We ran GGA-PBEsol on RuPt2Zn (I-4m2) and found that its elastic stiffness constant C$_{13}$ is 210.2 GPa, its elastic stiffness constant C$_{33}$ is 344.2 GPa, its elastic stiffness constant C$_{44}$ is 132.8 GPa, its directionally averaged bare plasma frequency is 3.064 eV, its basal-plane Drude plasma energy ħω_p is 3.224 eV and its intraband plasma frequency ω$_{p}$ (E ∥ c) is 2.717 eV.

We ran GGA-PBEsol on Co$_{2}$Ru$_{3}$W (P$\bar{6}$m2) and found that its elastic stiffness constant C$_{13}$ is 178.5 GPa, its elastic stiffness constant C$_{33}$ is 547.0 GPa, its elastic stiffness constant C$_{44}$ is 127.9 GPa, its maximum site-projected spin moment is 1.072 μ_B, its isotropic Poisson ratio (VRH) is 0.297 and its polycrystalline longitudinal sound velocity is 6.070 km s⁻¹.

We ran GGA-PBEsol on La2ZnPtO6 (R-3) and found that its elastic stiffness constant C$_{13}$ is 121.6 GPa, its elastic stiffness constant C$_{33}$ is 224.0 GPa, its elastic stiffness constant C$_{44}$ is 54.78 GPa, its isotropic Poisson ratio (VRH) is 0.361, its polycrystalline longitudinal sound velocity is 5.273 km s⁻¹ and its polycrystalline shear wave velocity is 2.457 km s⁻¹.

We ran GGA-PBEsol on NSnZr$_{2}$ (R3m) and found that its elastic stiffness constant C$_{13}$ is 103.0 GPa, its elastic stiffness constant C$_{33}$ is 268.2 GPa, its elastic stiffness constant C$_{44}$ is 90.96 GPa, its directionally averaged bare plasma frequency is 5.114 eV, its basal-plane Drude plasma energy ħω_p is 5.797 eV and its intraband plasma frequency ω$_{p}$ (E ∥ c) is 3.355 eV.

When Be$_{2}$Cd$_{2}$S$_{3}$Se (P3m1) is calculated with GGA-PBEsol, the elastic stiffness constant C$_{13}$ is 44.64 GPa, the elastic stiffness constant C$_{33}$ is 168.3 GPa, the elastic stiffness constant C$_{44}$ is 24.29 GPa, the isotropic Poisson ratio (VRH) is 0.320, the polycrystalline longitudinal sound velocity is 4.835 km s⁻¹ and the polycrystalline shear wave velocity is 2.490 km s⁻¹.

When CuPdV$_{2}$ (P4/mmm) is calculated with GGA-PBEsol, the elastic stiffness constant C$_{13}$ is 153.0 GPa, the elastic stiffness constant C$_{33}$ is 305.1 GPa, the elastic stiffness constant C$_{44}$ is 127.0 GPa, the directionally averaged bare plasma frequency is 5.154 eV, the basal-plane Drude plasma energy ħω_p is 5.585 eV and the intraband plasma frequency ω$_{p}$ (E ∥ c) is 4.160 eV.

We ran GGA-PBEsol on Sc2RuFe (P4/mmm) and found that its elastic stiffness constant C$_{13}$ is 70.03 GPa, its elastic stiffness constant C$_{33}$ is 195.9 GPa, its elastic stiffness constant C$_{44}$ is 51.20 GPa, its maximum site-projected spin moment is 1.530 μ_B, its isotropic Poisson ratio (VRH) is 0.285 and its polycrystalline longitudinal sound velocity is 5.173 km s⁻¹.

When Ag$_{2}$S$_{2}$Sr (I4$_{1}$/amd) is calculated with GGA-PBEsol, the elastic stiffness constant C$_{13}$ is 32.16 GPa, the elastic stiffness constant C$_{33}$ is 125.2 GPa, the elastic stiffness constant C$_{44}$ is 11.82 GPa, the isotropic Poisson ratio (VRH) is 0.327, the polycrystalline longitudinal sound velocity is 3.557 km s⁻¹ and the polycrystalline shear wave velocity is 1.804 km s⁻¹.

We ran DFT-LDA on BrCl$_{2}$Cs (R$\bar{3}$m) and found that its elastic stiffness constant C$_{13}$ is 4.63 GPa, its elastic stiffness constant C$_{33}$ is 60.33 GPa, its elastic stiffness constant C$_{44}$ is 5.95 GPa, its isotropic Poisson ratio (VRH) is 0.292, its polycrystalline longitudinal sound velocity is 2.817 km s⁻¹ and its polycrystalline shear wave velocity is 1.526 km s⁻¹.

We ran DFT-LDA on At$_{2}$Pb (P6$_{3}$mc) and found that its elastic stiffness constant C$_{13}$ is 11.61 GPa, its elastic stiffness constant C$_{33}$ is 24.71 GPa, its elastic stiffness constant C$_{44}$ is 7.67 GPa and its isotropic Poisson ratio (VRH) is 0.299.

When AuO$_{2}$Sc (R$\bar{3}$m) is calculated with GGA-PBEsol, the elastic stiffness constant C$_{13}$ is 119.0 GPa, the elastic stiffness constant C$_{33}$ is 386.3 GPa, the elastic stiffness constant C$_{44}$ is 18.48 GPa and the isotropic Poisson ratio (VRH) is 0.368.

We ran GGA-PBEsol on Mg2Cd2ZnTe5 (R3m) and found that its elastic stiffness constant C$_{13}$ is 27.48 GPa, its elastic stiffness constant C$_{33}$ is 68.04 GPa, its elastic stiffness constant C$_{44}$ is 11.88 GPa, its isotropic Poisson ratio (VRH) is 0.345, its polycrystalline longitudinal sound velocity is 3.448 km s⁻¹ and its polycrystalline shear wave velocity is 1.677 km s⁻¹.

We ran GGA-PBEsol on AlCo$_{2}$IrPt$_{2}$ (P4mm) and found that its elastic stiffness constant C$_{13}$ is 213.1 GPa, its elastic stiffness constant C$_{33}$ is 268.0 GPa, its elastic stiffness constant C$_{44}$ is 152.1 GPa, its maximum site-projected spin moment is 1.878 μ_B, its isotropic Poisson ratio (VRH) is 0.313 and its polycrystalline longitudinal sound velocity is 4.964 km s⁻¹.

When FeGa$_{2}$O$_{4}$ (P$\bar{3}$m1) is calculated with rVV10, the elastic stiffness constant C$_{13}$ is 67.12 GPa, the elastic stiffness constant C$_{33}$ is 89.14 GPa, the elastic stiffness constant C$_{44}$ is 36.39 GPa, the maximum site-projected spin moment is 3.646 μ_B and the isotropic Poisson ratio (VRH) is 0.308.

When AuPd$_{2}$V (P4/mmm) is calculated with GGA-PBEsol, the elastic stiffness constant C$_{13}$ is 159.3 GPa, the elastic stiffness constant C$_{33}$ is 270.1 GPa, the elastic stiffness constant C$_{44}$ is 77.26 GPa, the isotropic Poisson ratio (VRH) is 0.350, the polycrystalline longitudinal sound velocity is 4.708 km s⁻¹ and the polycrystalline shear wave velocity is 2.259 km s⁻¹.

When AgMgZn (P$\bar{6}$m2) is calculated with HSE, the elastic stiffness constant C$_{13}$ is 26.04 GPa, the elastic stiffness constant C$_{33}$ is 95.74 GPa, the elastic stiffness constant C$_{44}$ is 23.08 GPa, the isotropic Poisson ratio (VRH) is 0.283, the polycrystalline longitudinal sound velocity is 4.189 km s⁻¹ and the polycrystalline shear wave velocity is 2.305 km s⁻¹.

We ran rVV10 on Ge$_{2}$PbSeTe$_{2}$ (P3m1) and found that its elastic stiffness constant C$_{13}$ is 22.34 GPa, its elastic stiffness constant C$_{33}$ is 39.05 GPa, its elastic stiffness constant C$_{44}$ is 18.96 GPa and its isotropic Poisson ratio (VRH) is 0.265.

When LiSbSr (P$\bar{6}$m2) is calculated with GGA-PBEsol, the elastic stiffness constant C$_{13}$ is 9.46 GPa, the elastic stiffness constant C$_{33}$ is 72.24 GPa, the elastic stiffness constant C$_{44}$ is 16.18 GPa, the isotropic Poisson ratio (VRH) is 0.214, the polycrystalline longitudinal sound velocity is 3.929 km s⁻¹ and the polycrystalline shear wave velocity is 2.369 km s⁻¹.

We ran vdW-DF3-opt1 on Cs$_{2}$NaSe$_{4}$Ta (I$\bar{4}$2m) and found that its elastic stiffness constant C$_{13}$ is 5.31 GPa, its elastic stiffness constant C$_{33}$ is 44.80 GPa, its elastic stiffness constant C$_{44}$ is 3.12 GPa and its isotropic Poisson ratio (VRH) is 0.338.

We ran GGA-PBEsol on AlCu$_{2}$W (P4mm) and found that its elastic stiffness constant C$_{13}$ is 161.4 GPa, its elastic stiffness constant C$_{33}$ is 200.8 GPa, its elastic stiffness constant C$_{44}$ is 131.4 GPa, its directionally averaged bare plasma frequency is 5.058 eV, its basal-plane Drude plasma energy ħω_p is 5.417 eV and its intraband plasma frequency ω$_{p}$ (E ∥ c) is 4.248 eV.

We ran GGA-PBEsol on In2GaAl2P5 (I-4m2) and found that its elastic stiffness constant C$_{13}$ is 59.88 GPa, its elastic stiffness constant C$_{33}$ is 112.9 GPa, its elastic stiffness constant C$_{44}$ is 52.27 GPa, its isotropic Poisson ratio (VRH) is 0.279, its empirically estimated Vickers hardness is 6.090 GPa and its polycrystalline longitudinal sound velocity is 5.891 km s⁻¹.

We ran GGA-PBEsol on Cd2HgZnTe4 (P-4m2) and found that its elastic stiffness constant C$_{13}$ is 37.04 GPa, its elastic stiffness constant C$_{33}$ is 56.54 GPa, its elastic stiffness constant C$_{44}$ is 21.62 GPa, its isotropic Poisson ratio (VRH) is 0.338, its polycrystalline longitudinal sound velocity is 3.183 km s⁻¹ and its polycrystalline shear wave velocity is 1.575 km s⁻¹.

When AlMgZr$_{2}$ (P4/mmm) is calculated with GGA-PBEsol, the elastic stiffness constant C$_{13}$ is 72.71 GPa, the elastic stiffness constant C$_{33}$ is 115.4 GPa, the elastic stiffness constant C$_{44}$ is 83.06 GPa, the directionally averaged bare plasma frequency is 4.281 eV, the basal-plane Drude plasma energy ħω_p is 4.681 eV and the intraband plasma frequency ω$_{p}$ (E ∥ c) is 3.341 eV.

In the lab, TiNbCN (alloy, Fm-3m) shows a Poisson's ratio of 0.22 (sound velocity). When TiNbCN (P4/mmm) is calculated with r²SCAN, the elastic stiffness constant C$_{13}$ is 147.3 GPa, the elastic stiffness constant C$_{33}$ is 623.6 GPa, the elastic stiffness constant C$_{44}$ is 173.5 GPa, the isotropic Poisson ratio (VRH) is 0.231, the polycrystalline longitudinal sound velocity is 9.232 km s⁻¹ and the polycrystalline shear wave velocity is 5.463 km s⁻¹.